- trigonal lead zinc sulfide PbZn5S6 (P3m1): r2SCAN+D3(BJ) hole mass (harmonic mean over directions) 0.567 m_e
- monoclinic PdSiSe3 (C2/m): rev-vdW-DF2 hole mass (harmonic mean over directions) 1.361 m_e
- VFe5Cu2 (I4/mmm): SevenNet-0 (machine-learned potential) elastic constant C11 204.5 GPa, elastic constant C12 240.1 GPa, elastic constant C13 131.9 GPa, elastic constant C33 179.4 GPa, elastic constant C44 69.16 GPa
- trigonal RbCrS2O8 (P-3): r2SCAN net magnetic moment 0.2 μB per atom [lab value: saturation moment per atom 0.25 μB (powder, 1.8 K, magnetisation against field)]
- orthorhombic barium lead oxide Ba3PbO4 (Cmmm): LDA (remark: without LO-TO splitting) highest zone-center phonon frequency 403 cm⁻¹
- cubic manganese carbide Mn23C6 (Fm-3m), at a pressure of 1.5 GPa: PBEsol (remark: doubtful) volume 9 Å³ per atom [lab value: Mn23C6 (Fm-3m) at ambient pressure: volume 10.25 Å³/atom (298 K, diffraction)]
- rhombohedral ordered Sn0.25Ge0.75Se0.5Te0.5 (R3m), uniaxially strained by -2.25% along [1-100], zero transverse strain: r2SCAN+rVV10 energy relative to the unstrained cell 4.402 meV/atom, uniaxial stress, positive in tension -2.336 GPa
- monoclinic ordered K0.5Rb2.5AgBr2 (C2/m): GLLB-SC calculated smallest direct gap 4.518 eV
- tetragonal tungsten ruthenium nickel germanide WRuNi2Ge2 (P4mm): r2SCAN volume 13 Å³ per atom
- orthorhombic Ag3CuAl4 intermetallic (Pmmm): HSE06 calculated band gap 0.0 eV
- cubic manganese cobalt boride Mn2Co21B6 (Fm-3m), at a pressure of 3 GPa: PBEsol+DMFT largest lasting moment of a d shell in the paramagnet 3.324 μB, largest instantaneous moment of a d shell 3.556 μB
- Nb4Co3Ni (Amm2): PBEsol density 9.132 g/cm³, mean distance to the nearest neighbour 2.539 Å, lattice constant a 4.202 Å, lattice constant b 2.811 Å, lattice constant c 18.69 Å, mean distance from the Nb site to its first shell of neighbours 2.694 Å